We ran r2SCAN on ZnSe (space group Fm-3m) and found that its volume is 19 Å³/atom. In experiments on ZnSe (F-43m), the volume is 22.55 Å³/atom (diffraction).
We ran GLLB-SC on B2PAs (space group P-4m2, no. 115) (under uniaxial strain of -1.2% in the [100] direction) and found that its calculated band gap is 1.4 eV.
We ran PET-OMAD-S (machine-learned potential) on ordered InAs0.4Sb0.6 (space group R3m, no. 160) and found that its shear modulus (Hill average) is 21.12 GPa, its Young's modulus (Hill average) is 54.85 GPa, its elastic constant C11 is 77.83 GPa, its elastic constant C12 is 31.00 GPa, its elastic constant C13 is 26.84 GPa and its elastic constant C33 is 83.54 GPa.
We ran r2SCAN+D3(BJ)-ATM on MgS2 (space group Pa-3, no. 205) and found that its volume is 19 Å³/atom.
When ordered TlSi0.25Ge0.75P (space group Cm, no. 8) is calculated with rMS-RPBEl, the calculated band gap is 0.0 eV.
When HfIn3N4 (space group Pm-3m) is calculated with PBEsol, the bulk modulus is 182 GPa.
When Ta2WSiC4 (space group P3m1, no. 156) (under biaxial strain of +0.8% in the (0001) plane) is calculated with r2SCAN, the volume is 13 Å³/atom.
When Sc2SSeH2 (space group P-3m1, no. 164) is calculated with r2SCAN, the formation energy is -1.5 eV/atom.
We ran PBEsol on barium antimonate (space group Pbam, no. 55) and found that its transverse speed of sound in a polycrystal is 3.356 km/s and its elastic Debye temperature is 465.0 K.
We ran LDA (VWN) on ZrTiCSe (space group P-6m2, no. 187) and found that its density of states within about 0.2 eV of the Fermi level is 0.258 states/eV per atom.
When Ag5Li (space group Pmmm) (on the lattice of Ag5Cu) is calculated with LDA, the density of states within about 0.2 eV of the Fermi level is 0.247 states/eV per atom.
We ran PBEsol+D3 on Ag2GaBTe4 (space group I-4, no. 82) and found that its volume is 26 Å³/atom.
We ran r2SCAN+D3(BJ)-ATM on RhPd5 (space group P4/mmm) and found that its volume is 15 Å³/atom.
We ran PET-MAD-S 1.6 (machine-learned potential) on Mg2TaN3 (space group Cmc21, no. 36) and found that its formation energy is -1.3 eV/atom.
When strontium hafnium selenide (space group P-1, no. 2) is calculated with optPBE-vdW (remark: doubtful), the hole mass (harmonic mean over directions) is 0.419 m_e.
We ran PBEsol on Mg3Zn4Te7 (space group R3m, no. 160) and found that its elastic Debye temperature is 198.9 K.
When YRu2GeAs (space group I4mm) is calculated with PBEsol (remark: without LO-TO splitting), the highest zone-center phonon frequency is 296 cm-1.
We ran PBEsol on Sc2RhZn (space group P4/mmm) and found that its formation energy is -0.7 eV/atom.
We ran PBEsol on AlCu (space group P6/mmm) (+1.2% uniaxial strain along [1-100]) and found that its volume is 15 Å³/atom. In the lab, unstrained AlCu (C2/m) shows a volume of 14.03 Å³/atom (diffraction).
When YAu2As2 (space group P-3m1, no. 164) is calculated with PET-OMat-S (machine-learned potential) (remark: without LO-TO splitting), the highest zone-center phonon frequency is 174 cm-1.
We ran LDA on VFeRhPt (space group Pmmm, no. 47) (under uniaxial strain of +1% in the [001] direction) (remark: doubtful) and found that its density of states within about 0.2 eV of the Fermi level is 0.677 states/eV per atom, its mean Fermi velocity is 3.162 10⁵ m/s, its spin polarisation near the Fermi level is -51.96 % and its largest spin moment on one atom is 2.416 μB.
We ran r2SCAN+D4 on strontium pyrophosphate (space group C2/m, no. 12) (shear strain of +3.38% between the [001] and [010] directions) and found that its energy relative to the unstrained cell is 1.524 meV/atom and its shear stress is 0.996 GPa.
We ran vdW-DF-C09 on zirconium disulfide (space group R-3m, no. 166) (under 0.5 GPa pressure) and found that its calculated smallest direct gap is 1.362 eV.
When LiPr2S3H (space group Immm, no. 71) is calculated with HSE06, the net magnetic moment is 0.6 μB/atom.
When Ba3GeO5 (space group P-43m, no. 215) is calculated with r2SCAN, the formation energy is -2.7 eV/atom.
When Sn3S2BrCl (space group Cm, no. 8) is calculated with PBEsol, the hole mass (harmonic mean over directions) is 0.235 m_e.
When K2ZrTaO6 (space group Fm-3m) is calculated with LDA, the density of states within about 0.2 eV of the Fermi level is 0.497 states/eV per atom.
When Na2AlGaS4 (space group I-42m) is calculated with vdW-DF-C09, the lowest optical phonon at the zone centre (negative if imaginary) is 85.59 cm⁻¹.
We ran evGW0@PBEsol on cesium niobate (space group P4mm, no. 99) (in the TlNbO3 lattice) and found that its calculated smallest direct gap is 4.343 eV.
We ran HSE06 on Al2Se2Te (space group I41md) (at 2 GPa) and found that its calculated smallest direct gap is 3.321 eV.
When Cs3Rb2CuSb2 (space group R-3m, no. 166) (shear strain of +4.5% between the [0001] and [11-20] directions) is calculated with HSE06, the calculated band gap is 1.6 eV.
When CaZnIn (space group C2/m, no. 12) is calculated with r2SCAN, the electron-phonon coupling constant λ is 0.359 and the electrons' mean free path at 300 K is 9.236 nm.